[LDA] tetragonal Al₄NPAs₂ [P-42m]: bulk modulus B0 = 96 GPa
[PBEsol] CaZn3Bi2N6 [P1]: bulk modulus B0 = 116 GPa
[PET-OMAD-S (machine-learned potential)] cubic MgS [F-43m]: bulk modulus B0 = 56 GPa [lab value: MgS (Fm-3m): bulk modulus 78.9 GPa (powder, high-pressure equation of state)]
[PBEsol] monoclinic YSc₅C₄ [C2/m]: bulk modulus B0 = 68 GPa
[SevenNet-0 (machine-learned potential)] LaCa4Mg [P4/mmm]: bulk modulus B0 = 19 GPa
[r2SCAN] rhombohedral CdCN₂ [R-3m]: bulk modulus B0 = 99 GPa
[PET-MAD-S 1.6 (machine-learned potential)] rhombohedral GaIn₄As₃Bi₂ [R3m]: bulk modulus B0 = 47 GPa
[PBEsol] triclinic KNaTeBrCl₅ [P1]: bulk modulus B0 = 11 GPa
[SOGGA] orthorhombic CdHg₄Se₃Te₂ [Imm2]: bulk modulus B0 = 49 GPa
[PBEsol] hexagonal Mg₃Pd₂Ag₃ [P-62m]: bulk modulus B0 = 92 GPa
[PBEsol] tetragonal AgZn₂BO₄ [I-42m]: bulk modulus B0 = 164 GPa
[MACE-MPA-0 (machine-learned potential)] tetragonal Ir₄NiAu [P4/mmm]: bulk modulus B0 = 264 GPa
[MACE-MPA-0+D3(BJ) (machine-learned potential)] monoclinic CaPbCdO₂Cl₂ [Cm]: bulk modulus B0 = 45 GPa
[r2SCAN] cubic HfPdCuIn [F-43m]: bulk modulus B0 = 152 GPa
[PET-MAD-S 1.6 (machine-learned potential)] hexagonal CaRh₃InGe [P-6m2]: bulk modulus B0 = 122 GPa
[PBEsol] δ-WN [P-6m2]: bulk modulus B0 = 407 GPa [lab value: bulk modulus 342 GPa (powder, hydrostatic volume compression)]
[PBEsol] monoclinic Fr₂Na₃Br₂Cl₃ [Cm]: bulk modulus B0 = 18 GPa
[PET-MAD-S 1.6 (machine-learned potential)] orthorhombic Mg₃CdTe₂S₂ [Cmm2]: bulk modulus B0 = 46 GPa
[PBEsol] tetragonal CaCdGe [P4/nmm]: bulk modulus B0 = 54 GPa
[LDA] NiMoF6 [R-3] (remark: doubtful: it relaxed to a cell whose proportions differ from the given one's by over 8%): bulk modulus B0 = 80 GPa
[PET-OMAD-S (machine-learned potential)] ZrZnIn [P63/mmc] (remark: doubtful: the cell is unstable against strain in DFT): bulk modulus B0 = 93 GPa
[r2SCAN+D3(BJ)] NbPtS3Se [P3m1]: bulk modulus B0 = 51 GPa
[rev-vdW-DF2] tetragonal CdIn₂SnAs₄ [I-42m]: bulk modulus B0 = 48 GPa
[PBEsol] monoclinic Rb₂KInI₃Br [Pm]: bulk modulus B0 = 13 GPa
[optPBE-vdW] orthorhombic Na₂Li₄PSb [Pmm2]: bulk modulus B0 = 23 GPa
[PET-OMAD-S (machine-learned potential)] trigonal MgZn₂O₃ [P3m1]: bulk modulus B0 = 134 GPa
[PBEsol] tetragonal NaBeP [P4/nmm]: bulk modulus B0 = 54 GPa
[PET-MAD-S 1.6 (machine-learned potential)] monoclinic Ge₆S₂Te₃Se [Cm]: bulk modulus B0 = 29 GPa
[PBEsol] monoclinic NaLiScMnSe₄ [P2/m]: bulk modulus B0 = 48 GPa
[PBEsol] tetragonal Mg₂Pt₄Pd₂B [I4/mmm]: bulk modulus B0 = 192 GPa
[PET-OMat-S (machine-learned potential)] In4BP5 [R3m]: bulk modulus B0 = 65 GPa
[PBEsol] orthorhombic WSi₃C₄ [Amm2]: bulk modulus B0 = 216 GPa